DFT results

β-gallium(III) oxide (100) surface (C2/m), slab thickness = 6.0 Å
functional: PBE+D3(BJ)
electron affinity (EA): 4.94 eV
observed: electron affinity 4 eV (single crystal, (100) face, photoemission spectroscopy)

BaMnCoAs2 (I-4m2), (100) surface, 8.0 Å film
functional: DFT-PBE
remark: doubtful
surface formation energy: 0.80 J m-2

ordered In0.75Ga0.25Se (Cm), freestanding sheet, 2-layer
functional: PBEsol+D3
remark: doubtful
valence band maximum below the vacuum level: 5.72 eV

WSeTe (P-3m1)
functional: PBE+D3(BJ)
volume: 21.9 Å³ per atom

LiSr2Ca2GaAs4 (Cm)
functional: PET-OMat-S (machine-learned potential)
B0: 38 GPa

Fe3Co2 (0001) surface (R-3m), slab thickness = 12.3 Å
functional: DFT-PBE
average nearest-neighbor distance: 2.393 angstrom
height difference between the highest and lowest nuclei in the film: 11.12 angstrom
minimum nearest-neighbour distance: 2.282 angstrom

AlB4N4P (R3m), Zn substituting for B (site 4 of 4), 1 in 16
functional: DFT (LDA)
electronic density of states near the Fermi level (within about 0.4 eV): 0.070 states/eV per atom

Sr2TiSnO6 (I4/m)
functional: PET-MAD-S 1.6 (machine-learned potential)
volume: 12.6 Å³ per atom

Ge2STe (R3m), neutral S vacancy, 28-atom cell
functional: rev-vdW-DF2
avg. 1NN radial relaxation around the defect (+ outward, − inward): -0.002 angstrom
maximum change in position of a host atom: 0.087 angstrom

MgSn3O4 (P21/m), neutral Sn vacancy (site 3 of 3), 32-atom cell, from the pure elements
functional: DFT (LDA)
remark: doubtful: it includes the strain energy of another functional's geometry
formation enthalpy: 2.43 eV

CdSnAsP (I212121)
functional: DFT-PBEsol
formation enthalpy: -0.08 eV atom⁻¹

Sn2Ge3SeTe4 (Cm)
functional: PET-OMAD-S (machine-learned potential)
B0: 37 GPa